When ZrN (Fm-3m) is measured, the work function is 3.9 eV. According to DFT-LDA, a (001) slab of rock salt ZrN (Fm-3m, #225) (11.4 Å thick layer) has an E_vac − E_F of 2.74 eV. In experiments on GeO2 (P42/mnm), the volume is 9.20 Å³/atom (diffraction). According to WC, β-quartz GeO2 has an average volume per atom of 16.5 Å³/atom. At the r²SCAN level, CuTh2 (I4/mcm, #140) shows a D_calc of 11.49 g/cm³, an average nearest-neighbour interatomic distance of 3.011 Å and a mean bond length at the Cu site for 10-fold coordination of 3.045 Å. At the PET-OMAD-S (machine-learned potential) level, HfZrCN (R3m) shows a formation energy per atom of -1.54 eV per atom. In the lab, MoO2 (P42/mnm) shows a volume of 11.02 Å³/atom (diffraction). At the GGA-PBEsol level, tetragonal MoO2 shows an average volume per atom of 11.2 Å³/atom. At the r²SCAN level, the neutral Ta self-interstitial (Ta_i) in MoTaSe4 (P-6m2, #187) (24-site supercell) shows a density of states within about 0.4 eV of the Fermi energy of 0.410 states/eV per atom. At the RPBE level, MnLi5NaCl8 (Immm, #71) (remark: doubtful: it includes the strain energy of another functional's geometry) shows a mixing enthalpy with respect to Fm-3m Na6MnCl8 and Fm-3m Li6MnCl8 of 9.863 meV atom⁻¹. At the PET-OMAD-S (machine-learned potential) level, a neutral Se vacancy defect (Vac_Se) in MoWSe2Te2 (P-6m2, #187) (relative to the pure elements, supercell of 24 atoms) (remark: doubtful: it includes the strain energy of another functional's geometry) shows a formation energy of 3.24 eV. At the SCAN level, substitutional vanadium on the Ge site in HfSn2GeN4 (Cm, #8) (on 1 of 4 sublattice sites) shows a cell spin magnetic moment of 1 μ_B and a maximum local spin moment of 0.872 μ_B. According to MACE-MPA-0 (machine-learned potential), Sn2Si2Ge3C (Fmm2, #42) has a formation energy per atom of 0.23 eV per atom. At the MS2 level, a neutral Fe vacancy defect (Vac_Fe) in Al9Fe2Ba (P6/mmm, #191) (relative to the pure elements, supercell of 24 atoms) (remark: doubtful: it includes the strain energy of another functional's geometry) shows a formation energy of 1.22 eV. According to GGA-PBEsol, Ba substituting for La in LaPt5 (P6/mmm) (1 in 6) has an a-axis lattice constant of 5.395 Å, a c lattice constant of 4.362 Å, an average of the 18 shortest interatomic distances from the doping site of 3.378 Å and a relative variation of the volume per atom of 0.572 %. According to SevenNet-l3i5 (machine-learned potential), a sheet of Fe2SSe (P4mm) (1 layer) (remark: doubtful: it includes the strain energy of another functional's geometry) has a formation energy per atom of -0.37 eV per atom. According to GGA-PBE, the (010) surface of Pt2AgCu4Al3 (Cm) (6.3 Å film) has a density of states within about 0.2 eV of the Fermi energy of 0.454 states/eV per atom. According to GGA-PBEsol, a neutral N vacancy (site 2 of 2) in a sheet of Ti2N2FBr (24-atom cell) (remark: doubtful) has an E_vac − E_F of 5.39 eV. According to LAK, the (110) surface of zinc-blende SiGe (F-43m) (17.7 Å film, hydrogen-capped) has an ionization potential of 4.68 eV.